DFT results

Compound  Space group  Case  Theory  Remark  Result  lab value
gas-phase protolysis Pt(MeCp)(CH3)3 + H2O2 → Pt(MeCp)(CH3)2(OOH) + CH4  -  -  ωB97X-D3(BJ)  -  ΔS_rxn at 298 K and 1 bar -36.1 J/(mol K); reaction zero-point energy change ΔE_ZPE -2.6 kJ/mol  -
intermediate of the gas-phase reaction Ru(cyclo[CHCHCHCHN])(EtCp) + Si(NH2)4 → Ru(EtCp)(NH2) + Si(NH2)3(cyclo[NCHCHCHCH])  -  singlet, whose only reacting bonds are the old Si-N and the new Ru-N; second reactant: a molecular model of an amino group; surface modeled: silicon nitride  ωB97X-D3(BJ)  -  entropy minus the summed entropies of the isolated reactants, all at 1 bar and 298 K -171.9 J/(mol K); Σq_Hirshfeld (atoms of reactant 1) -0.08 e  -
the reaction Ni(iPr-dad)2* → Ni(CH3CH(CH2)NCHCHNCH(CH3)CH3)(iPr-dad)* + H* on Ni-terminated δ-Ni2Si(100) (axes b < a < c)  -  iPr-dad: 1,4-diisopropyl-1,4-diazabutadiene  rev-vdW-DF2  the barrier may be too low, as DFT didn't follow the whole path  r(C···H) of the scissile bond in the transition structure 1.73 Å; imaginary frequency of the transition state (magnitude, rigid slab) 715 1/cm; total net Bader charge of the adsorbed species in the TS geometry -0.17 e; ΔE_ZPE‡ for the forward reaction -0.09 eV  -
a shorted capacitor of polar (Pca21) ZrO2 (111) between W-ended WN(0001) electrodes  -  6 cation planes thick, NiAs-type WN strained to fit the film, abrupt single-domain model, polarization counted from cubic fluorite  LDA on r²SCAN+rVV10 geometries  the same calculation in HSE06 missed its lab check  Schottky barrier for electrons ΦBn (P away from the contact) 0.96 eV; Φn (P pointing toward the interface) 1.50 eV; hole SBH at the interface on the tail side of the polarization vector 2.81 eV; hole SBH at the interface on the head side of the polarization vector 2.27 eV  -
Sn-substituted 3C-SiC (F-43m, 1.56% of the Si sublattice, dopant concentration 7.6×10²⁰ cm⁻³)  -  periodic charge-neutral doping, pristine r2SCAN lattice constants, SOC not included  r²SCAN  not checked against measurements  number of itinerant carriers in the host bands per dopant 0.00  -
pair of neutral F and Cd atoms in vacuum  -  lowest-energy electronic solution found, head-on encounter, energy as ECM  scalar-relativistic ωB97M-V  not checked against measurements  distance of closest approach at 1 eV 1.553 Å; distance of closest approach at 3 eV 1.486 Å; distance of closest approach at 10 eV 1.347 Å; distance of closest approach at 30 eV 1.163 Å; distance of closest approach at 100 eV 0.913 Å; distance of closest approach at 300 eV 0.687 Å  -
amorphous Al2O3 surface bearing 7.2 OH groups per nm²  -  reaction [C2H3O2]* + Mo(C6H6)2 → [C2H3O2]Mo(C6H6)* + C6H6 at a full inhibitor layer of acetic acid (bound by AcOH + OH* → C2H3O2* + H2O; 5.4 per nm²), less one molecule per cell,, 1.11 nm² surface unit cell  HSE06-D3(BJ)//r²SCAN+rVV10  not checked against measurements; a structure isn't fully relaxed; one patch of a glass that a learned potential made; the reference layer relaxed to a lower form; the slab has a lower form  energy of the separated products relative to the separated reactants 1.23 eV  -
orthorhombic Al3Ni5  Cmmm  Ni vacancy defect (Vac_Ni), in the setting with a < b  RPBE  the same calculation in r2SCAN missed its lab check on diffusion in compounds  migration barrier along the a axis 1.20 eV; sum of defect formation energy and migration barrier along a, stoichiometric crystal at 300 °C 2.14 eV; migration energy along a, referenced to the lowest-energy metastable state on the migration path 1.07 eV; migration energy along the b axis 1.20 eV; Qb (formation plus migration), stoichiometric composition at 300 °C 2.14 eV; Em (∥ b) from the lowest metastable minimum on the path 1.07 eV  -
Mo(110), with half a layer of O in threefold hollows (2×1)  -  reaction Hf(NMe2)4 → C8H23HfN4* + H* (by C-H scission, with the H going to the surface's O; Hf(NMe2)4 = tetrakis(dimethylamido)hafnium), 1.12 nm² cell  r²SCAN+rVV10  this method missed its lab check on barriers; crowded by its periodic images; other bonds change too; the adsorbed molecule has a nearly broken bond  activation energy from the adsorbed state 1.38 eV  -
gaseous ZnHPh  -  name: hydrido(phenyl)zinc  binary-encounter-Bethe (BEB) theory on Hartree-Fock orbitals with an ωB97M-V threshold  not checked against measurements  total electron-impact ionization cross section Q_ion(70 eV) 15.7 Å²; total electron-impact ionization cross section Q_ion(100 eV) 15.3 Å²; total electron-impact ionization cross section Q_ion(200 eV) 12.4 Å²; total electron-impact ionization cross section Q_ion(500 eV) 7.54 Å²; total electron-impact ionization cross section Q_ion(1000 eV) 4.69 Å²  -
O DB with two Al back bonds near the amorphous Al2O3/monolayer MoS2 interface  -  1.2 Å into the amorphous Al2O3 from interface 1, Fermi level at the VBM of monolayer MoS2, against H2 molecules  HISS  one site in one model; the defect moves or rebonds away from this site; includes a wider rearrangement of the stack; not converged with the cell's size; its depth differs with its charge; not checked against measurements  defect formation energy with the hydrogen-passivated site as the starting structure, charge +1 2.05 eV  -
pseudomorphic Co overlayer on Ir(111)  -  -  rev-vdW-DF2  the same calculation in r2SCAN+rVV10 missed its lab check on wetting  differential formation energy per atom of monolayer 1, unstrained bulk metal reference (wetting if negative) 0.18 eV; energy change per atom on transferring metal from its unstrained bulk to monolayer 2 0.03 eV; energy change per atom on transferring metal from its unstrained bulk to monolayer 3 0.28 eV; surface energy change Δγ at 1 ML, with the film metal referenced to its bulk 0.44 J/m²; energy released per atom on forming the first monolayer from free gas-phase atoms (positive if exothermic) 4.99 eV; burial energy per atom of the first monolayer, below the substrate's top layer -0.21 eV  -
Cu(100) with 1.0×10¹⁴ cm⁻² Cl adsorbed on the terrace  -  etch step *CuCl + *Cl → CuCl2(g) (the Cu is an adatom, and takes Cl from the terrace), surface unit cell of 1.01 nm²  r²SCAN+rVV10  -  Bader charge of the reacting Cl atom at the transition state -0.57 e  -
methylated a-SiO2 (SiOCH model, 2.8 Si-CH3/nm², 1.4 OH/nm²) after the reaction O-H* + MoOF4 → O-MoOF3* + HF  -  reaction MoOF3* + H2 → MoHOF2* + HF, 10 Pa gas pressure, 1.45 nm² cell  transition-state theory on HSE06-D3(BJ)//r²SCAN+rVV10  not checked against measurements; one patch of a glass that a learned potential made; the reference surface relaxed to a lower form; the slab may have a lower form  common logarithm of the net per-site reaction rate in s⁻¹ at 150 °C, competition from other reactions ignored -15.9; common logarithm of the net per-site reaction rate in s⁻¹ at 250 °C, competition from other reactions ignored -12.4; common logarithm of the net per-site reaction rate in s⁻¹ at 350 °C, competition from other reactions ignored -10.0; common logarithm of the net per-site reaction rate in s⁻¹ at 450 °C, competition from other reactions ignored -8.3  -
gaseous FeCpCl⁻  -  quartet, anion of: chloro(cyclopentadienyl)iron  ωB97X-D3(BJ)  -  smallest iron–carbon internuclear separation (central atom to ligand) 2.220 Å; maximum centre-to-ligand Fe–C distance 2.394 Å; interatomic distance d(Fe-Cl) 2.229 Å; Cl–Fe–Cp bond angle 175 degrees  -
the gas-phase dissociative ionization e⁻ + SiO(OH)2 → Si(OH)2 + O⁺ + 2 e⁻  -  -  r²SCAN-D4//ωB97X-D3(BJ)  not checked against measurements  Eth (thermochemical, 0 K) 19.57 eV  -
a-InGaZnO (In:Ga:Zn = 1:1:2)  -  O atom (neighbours Ga at 1.83 Å (which has 3 O), Ga at 1.86 Å (4 O), Zn at 2.05 Å (4 O); 2.79 Å from the defect) at an O vacancy (charge +1; the missing O was bonded to 1 Ga and 3 Zn; nearest metals Ga at 1.8 Å, Zn at 2.1 Å, Zn at 2.2 Å, Zn at 2.2 Å and In at 2.9 Å)  HSE06 on r²SCAN geometries  a learned potential made the glass; it may ionize in a larger cell; this form is never the stable one in HSE06  s-projected atomic spin population (PAW sphere) 0.007 electrons; p spin population ρp inside the atom's PAW sphere 0.053 electrons  -
reaction Si2H6* → 2 SiH3* on Si-terminated C54-TiSi2(111) precovered with 4.4 CH3CH(CH3)O per nm²  -  1.36 nm² surface supercell  RPBE//rev-vdW-DF2  the layer has a lower arrangement that the search missed; the surface itself rearranges; counts from the reactant's rearranged layer; the top may be too high, as its layer is in a higher form than the reactant's; the search may have missed a lower arrangement of the layer; only an estimate, as no saddle converged  saddle-point energy with respect to the gaseous reactant 2.34 eV  -
antipolar o-Hf0.5Zr0.5O2 (Pbca) with 6.25% La cation substitution compensated by 1.56% vacancies on the O sublattice  -  coherent with the (001) plane of the polar phase at -3% biaxial strain, in its own most stable orientation, one SQS supercell (Hf15Zr15La2O63)  r²SCAN+rVV10  -  volume/cation 33.47 Å3; σ∥ (mean in-plane stress, tensile positive) -3.8 GPa  -
Be-doped polar orthorhombic Hf0.5Zr0.5O2 (Pca2₁) with Be on 9.38% of cation sites and charge-compensating vacancies on 4.69% of O sites  -  0 GPa, Zr15Hf14Be3O61 quasirandom supercell, single configuration  LDA  -  average clamped static dielectric constant 21.2; εa at fixed strain (static, long axis) 19.7; static dielectric tensor component ε22 at constant strain 21.5; static dielectric tensor component ε33 at fixed strain, with 3 along the polar axis c 22.3  -
amorphous InGaZnO4 of low density (5.24 g/cm³)  -  In atom (neighbours O at 2.02, 2.07, 2.11 and 2.17 Å; nearest metal Zn at 3.25 Å; 4.5 Å from the defect) at an O vacancy (charge +1; the missing O was bonded to 1 Ga and 3 Zn; nearest metals Ga at 1.8 Å, Zn at 2.5 Å, Zn at 2.5 Å, Zn at 2.7 Å and Zn at 3.7 Å)  r²SCAN  a learned potential made the glass; this form is never the stable one in HSE06  s-projected atomic spin population (PAW sphere) 0.002 electrons; p spin population ρp inside the atom's PAW sphere 0.000 electrons; on-site d spin population (PAW sphere) 0.000 electrons  -
wurtzite gallium nitride  -  Se replacing N (Se_N), defects of charge +1, no scattering by free electrons or holes, mean over crystal directions  HSE06 (partly with r²SCAN force constants) + T-matrix and Boltzmann transport  the same calculation in r2SCAN missed its lab check on dopants that give free carriers; the defect's scattering is probably a little low  lattice thermal conductivity (LTC) with 1 × 10^17 defects/cm^3 at room temperature 238 W m-1 K-1; phonon heat conductivity for 1 × 10¹⁸ defects per cubic centimetre at room temperature 234 W m-1 K-1; κL at room temperature with 1 × 10¹⁹ defects/cm³ 206 W m-1 K-1; lattice thermal conductivity at room temperature for a defect concentration of 1 × 10²⁰ cm⁻³ 123 W m-1 K-1; lattice thermal conductivity at room temperature for a defect concentration of 1 × 10²¹ cm⁻³ 48.5 W m-1 K-1  -
FeB-type hafnium monosilicide  -  -  rev-vdW-DF2  -  volume 17 Å³/atom  volume 16.97 Å³/atom (diffraction)
Sc-N hydrolysis step in acidic wet etching of ScN (modeled by the Sc(OH)2(H2O)-NHSc(OH)2(H2O) cluster) with aqueous H3O⁺  -  3 additional explicit water molecules, 1 M etchant, hydrolysis  LC-ωPBE-D3(BJ)/SMD//B3LYP-D4  this method missed its lab check; includes the metal's uptake of water; the metal may hold too few waters; forms with a further bridge, which can be much lower, were left out  free energy of the pre-reaction complex with respect to the isolated reactants at 25 °C -99.8 kJ/mol; Gibbs energy of the transition state relative to the separated reactants (Sc-N breaks and H transfer, 25 °C) -39.8 kJ/mol; relative Gibbs energy of the post-reaction complex (25 °C, separated reactants as zero) -142.0 kJ/mol  -